Computed values

Experiment gives unstrained CuInO2 (R-3m) a volume of 13.60 Å³/atom (diffraction). Calculations on 2H delafossite CuInO2 (-2% biaxial strain in the (0001) plane) with PET-OMAD-S (machine-learned potential) yield a V/N of 13 Å³/atom.
Calculations on BaMnPAs in I4/mmm with PET-OMat-S (machine-learned potential) yield a V/N of 22 Å³/atom.
Calculations on rhombohedral NaAsF6 in R-3 with DFT (r2SCAN) yield a V/N of 12 Å³/atom.
Calculations on VNbO4 in Cmmm with DFT (PBEsol) yield a V/N of 11 Å³/atom.
With DFT (PBEsol), we obtain for CuMnP in P-62m a V/N of 11 Å³/atom.
Calculations on PVO3 in P4mm (at 5 GPa) with DFT (PBE) yield a V/N of 12 Å³/atom.
With PET-OMat-S (machine-learned potential), we obtain for Cd8S3Te5 in P3m1 a V/N of 32 Å³/atom.
Calculations on ScB2As3 in P-3m1 (at 4.5 GPa) with PBE+D3(BJ) yield a V/N of 15 Å³/atom.
With PET-MAD-S 1.6 (machine-learned potential), we obtain for In2GaAs3 in P3m1 a V/N of 27 Å³/atom.
Calculations on Ni4InSi in P-6m2 with DFT (PBEsol) yield a V/N of 12 Å³/atom.
Calculations on Pb4P2S5Te2 in R-3m with DFT-LDA yield a V/N of 24 Å³/atom.
With LAK, we obtain for Sr2TiFeO6 in Fm-3m (remark: doubtful) a V/N of 12 Å³/atom.
Calculations on Hf2MoVO8 in Cmm2 with DFT (PBEsol) yield a V/N of 11 Å³/atom.
With DFT (PBEsol), we obtain for Sn3SiO8 in C2/m (+0.5% biaxial strain in the (001) plane) a V/N of 11 Å³/atom.
With DFT (PBEsol), we obtain for HgGa5 in P-6m2 a V/N of 19 Å³/atom.
With r2SCAN+D3(BJ), we obtain for Sc2TaVO8 in I-4 a V/N of 11 Å³/atom.
With SevenNet-l3i5+D3(BJ) (machine-learned potential), we obtain for SbVBr8 in P2 a V/N of 31 Å³/atom.
Calculations on In4Sb3P in P-43m with DFT (r2SCAN) yield a V/N of 33 Å³/atom.
With PBE+rVV10L, we obtain for TiSi in Cmmm (-2.4% uniaxial strain along [001]) a V/N of 14 Å³/atom.
Calculations on TlBi2 in P6/mmm with PET-OMAD-S (machine-learned potential) yield a V/N of 30 Å³/atom.
Calculations on Ga3P2Sb in I-4m2 with PET-MAD-S 1.6+D3(BJ) (machine-learned potential) yield a V/N of 23 Å³/atom.
Calculations on PtSn3S7Se in P3m1 with r2SCAN+rVV10 yield a V/N of 22 Å³/atom.
With DFT (PBEsol), we obtain for Zn3Sb2O8 in P2_1/c a V/N of 13 Å³/atom.
Measurements on Rh (Fm-3m) find a volume of 13.75 Å³/atom (diffraction). Calculations on Rh in Fm-3m with DFT (PBE) yield a V/N of 14 Å³/atom.
Calculations on HfTiO4 in P21/m (-2.4% biaxial strain in the (010) plane) with DFT (PBE) yield a V/N of 11 Å³/atom.
Calculations on HfZr2GeO8 in R-3m with MACE-MPA-0 (machine-learned potential) yield a V/N of 11 Å³/atom.
Calculations on In2NAs in R3m with DFT (r2SCAN) yield a V/N of 21 Å³/atom.
Calculations on PdNiSi in P63/mmc with PET-OMat-S (machine-learned potential) yield a V/N of 13 Å³/atom.
With PET-OMAD-S (machine-learned potential), we obtain for Ti2CN in R-3m a V/N of 10 Å³/atom.
As measured, Zr2Ni (I4/mcm) has a volume of 18.47 Å³/atom (diffraction). With PET-OMAD-S (machine-learned potential), we obtain for Zr2Ni in I4/mcm a V/N of 18 Å³/atom.
With DFT (PBE), we obtain for Mn2AuIn in P4/mmm a V/N of 17 Å³/atom.
Calculations on SnNbMoSe6 in P3m1 (at 4 GPa) with vdW-DF-cx yield a V/N of 21 Å³/atom.